Q: What does PET-MAD-S 1.6 (machine-learned potential) give for diamond (C) (under 8 GPa)?
A: The G$_{Hill}$ is 507.0 GPa, the Hill Young's modulus E$_H$ is 1098 GPa, the elastic constant C$_{11}$ is 1041 GPa, the elastic constant C$_{12}$ is 138.6 GPa and the elastic constant C$_{44}$ is 548.0 GPa.
In the lab, C (Fd-3m) at ambient pressure shows a C11 of 1079 GPa (single crystal, 300 K). In the lab, C (diamond, Fd-3m) at ambient pressure shows a shear modulus of 535 GPa, a Young's modulus of 1200 GPa (approximate value), a C12 of 124.7 GPa (single crystal, 250.2 K) and a C44 of 576 GPa (single crystal, 298 K, adiabatic).

Task: estimate the GGA-PBEsol result for ScInN2 (P3m1).
Answer: G$_{Hill}$ 47.02 GPa, Hill Young's modulus E$_H$ 126.8 GPa, elastic constant C$_{11}$ 224.9 GPa, elastic constant C$_{12}$ 124.3 GPa and elastic constant C$_{13}$ 106.7 GPa

Task: estimate the GGA-PBEsol result for Nb$_3$Ta$_2$HfC$_6$ (Cm) ((100) plane strained biaxially by -1.5%).
Answer: DOS near E$_F$ (about ±0.4 eV) 0.316 states/eV per atom, E$_{strain}$ 10.10 meV/atom and avg. in-plane stress (+ = tension) -9.761 GPa

Q: What does GW (G₀W₀@PBE) give for ordered Mg$_{0.5}$Zn$_{0.5}$O (Pmn2$_1$) (under 5 GPa)?
A: The theoretical smallest direct gap is 3.672 eV.
Experiment gives Mg0.5Zn0.5O (alloy, P63mc) a band gap of 4.5 eV (film).

Task: estimate the rev-vdW-DF2 result for Ge$_4$S$_2$SeTe (Pm) (Pm atomic arrangement with 67% mixed pairs).
Answer: volume 23.5 Å3/atom

Task: estimate the DFT-LDA result for CoRh (P4/mmm).
Answer: density ρ 11.65 g/cc and mean NN distance 2.523 Å

Task: estimate the GGA-PBE result for TaP (I41md) (remark: doubtful: it includes the strain energy of another functional's geometry).
Answer: ΔH$_f$ -0.95 eV/atom

Task: estimate the GGA-PBE result for InVSe4 (Cmmm) (at 5 GPa).
Answer: DOS near E$_F$ (about ±0.2 eV) 0.586 states/eV per atom, spin polarization near the Fermi level 40.44 % and maximum site-projected spin moment 0.877 μB

Q: What does PET-OMAD-S (machine-learned potential) give for rock-salt AgCl (Fm-3m)?
A: The ΔH$_f$ is -0.42 eV/atom.
In the lab, it shows a formation enthalpy of -127.07 kJ/mol (cerargyrite, 298 K).

Q: What does GGA-PBEsol give for ordered Hf$_{0.5}$Ti$_{0.5}$O$_2$ (I4$_1$md) (+2.25% biaxial strain in (001), no Poisson relaxation) (remark: doubtful)?
A: The smallest first-neighbour distance of titanium is 1.962 Å.

Q: What does HSE06@PBE give for MoBaS$_4$ (I4$_1$/a) (uniaxially strained by -3% along [001], zero transverse strain)?
A: The theoretical smallest direct gap is 2.079 eV.

Q: What does PET-OMat-S (machine-learned potential) give for GaAlO$_3$ (R3c)?
A: The volume is 9.4 Å3/atom.

Q: What does GGA-PBEsol give for Ti$_2$SnPb$_3$O$_9$ (Cmmm) (under 4.5 GPa) (remark: doubtful)?
A: The m$_h$* (harmonic average over directions) is 0.470 m₀.

Q: What does MACE-MPA-0 (machine-learned potential) give for Ag$_5$Pt (P$\bar{3}$m1)?
A: The G$_{Hill}$ is 33.78 GPa, the Hill Young's modulus E$_H$ is 91.44 GPa, the elastic constant C$_{11}$ is 172.3 GPa, the elastic constant C$_{12}$ is 82.70 GPa, the elastic constant C$_{13}$ is 66.25 GPa and the elastic constant C$_{33}$ is 164.0 GPa.

Q: What does WC give for Rb$_3$BrI$_2$ (P$\bar{3}$m1)?
A: The m$_e$* is 0.34 m₀.

Q: What does HSE06@PBE give for AlB$_3$N$_3$P (P3m1)?
A: The theoretical smallest direct gap is 1.239 eV.